According to PBEsol, Ca2In in Pnma (+2% biaxial strain in the (001) plane, other dimensions held) has a density of states within about 0.4 eV of the Fermi level of 0.789 states/eV per atom, an energy relative to the unstrained cell of 4.812 meV/atom and a mean in-plane stress, positive in tension of 1.315 GPa. According to PBEsol, MoCoNi2 in No. 47 (remark: not the ground state) has a density of states within about 0.4 eV of the Fermi level of 1.286 states/eV per atom and a largest spin moment on one atom of 0.970 μB. According to r2SCAN, TaMoC2 in C2/m has a density of states within about 0.4 eV of the Fermi level of 0.407 states/eV per atom. At the LDA level, Na4Ga4SSe7 in No. 156 shows a density of states within about 0.4 eV of the Fermi level of 0.791 states/eV per atom. At the r2SCAN level, LiCdGa2 in No. 10 shows a density of states within about 0.4 eV of the Fermi level of 0.307 states/eV per atom. According to PBE, Ti8CN3 in No. 10 (uniaxial strain ∥ [010]: +4.5%) has a density of states within about 0.4 eV of the Fermi level of 0.598 states/eV per atom. At the revTPSS level, Ga6N3P2As in No. 156 shows a density of states within about 0.4 eV of the Fermi level of 0.073 states/eV per atom. According to PW91, HfW3Mo2N6 in No. 12 (under 4 GPa pressure) has a density of states within about 0.4 eV of the Fermi level of 0.373 states/eV per atom. According to r2SCAN, Fe3N4 in Fd-3m has a density of states within about 0.4 eV of the Fermi level of 0.519 states/eV per atom, a spin polarisation near the Fermi level of -9.26 % and a largest spin moment on one atom of 2.450 μB. According to PBEsol, Pd2TeSe in No. 187 (under 1 GPa pressure) has a density of states within about 0.4 eV of the Fermi level of 0.737 states/eV per atom. At the PBE level, AgAs2 in No. 205 shows a density of states within about 0.4 eV of the Fermi level of 0.472 states/eV per atom and an energy relative to the Pnnm structure of 43.30 meV/atom. At the PBE level, W5Ge3Si7 in No. 42 (uniaxial strain ∥ [100]: -2%) shows a density of states within about 0.4 eV of the Fermi level of 0.182 states/eV per atom, an energy relative to the unstrained cell of 7.836 meV/atom and a uniaxial stress, positive in tension of -8.876 GPa. According to WC, TaNbIn2Se4 in No. 187 has a density of states within about 0.4 eV of the Fermi level of 0.386 states/eV per atom. At the PBE level, Ag2In in Pmm2 (+1.2% biaxial strain in the (100) plane) shows a density of states within about 0.4 eV of the Fermi level of 0.299 states/eV per atom and a mean in-plane stress, positive in tension of 1.187 GPa. At the WC level, NbMoV2S8 in Pmmm shows a density of states within about 0.4 eV of the Fermi level of 0.735 states/eV per atom and a spin polarisation near the Fermi level of 5.41 %. At the rev-vdW-DF2 level, B2 PbSe (remark: doubtful) shows a density of states within about 0.4 eV of the Fermi level of 0.380 states/eV per atom. According to rSCAN, Ag3SbO4 in No. 218 (remark: doubtful) has a density of states within about 0.4 eV of the Fermi level of 0.126 states/eV per atom. At the PBEsol level, Sr2FeO3Cl in No. 129 (uniaxial [110] strain of +3%, laterally clamped) (remark: doubtful) shows a density of states within about 0.4 eV of the Fermi level of 0.260 states/eV per atom and a spin polarisation near the Fermi level of -54.21 %. According to r2SCAN+rVV10, W3Mo2CrN6 in No. 12 (-1.2% equibiaxial strain in (001)) has a density of states within about 0.4 eV of the Fermi level of 0.493 states/eV per atom, a spin polarisation near the Fermi level of 4.92 % and a largest spin moment on one atom of 0.358 μB. According to PBE, ferberite (FeWO4) in P2/c (spins ferromagnetic) has a density of states within about 0.4 eV of the Fermi level of 0.454 states/eV per atom, a spin polarisation near the Fermi level of -99.86 % and a largest spin moment on one atom of 3.571 μB. Measurements on FeWO4 (P2/c) find an ordered moment of 4.75 μB (for Fe, at 30 K, by neutron diffraction, on a powder). According to PBEsol, Y3Al2 in No. 136 has a density of states within about 0.4 eV of the Fermi level of 1.198 states/eV per atom. At the vdW-DF level, Mo5B2Si (T2) shows a density of states within about 0.4 eV of the Fermi level of 0.640 states/eV per atom. According to PBE, Nb2AsP in No. 44 (uniaxial strain ∥ [001]: -1%) has a density of states within about 0.4 eV of the Fermi level of 0.280 states/eV per atom, an energy relative to the unstrained cell of 1.012 meV/atom and a uniaxial stress, positive in tension of -1.806 GPa. At the PBE+D3(BJ) level, V3WS8 in Imm2 shows a density of states within about 0.4 eV of the Fermi level of 0.480 states/eV per atom, a spin polarisation near the Fermi level of -14.33 % and a largest spin moment on one atom of 0.759 μB.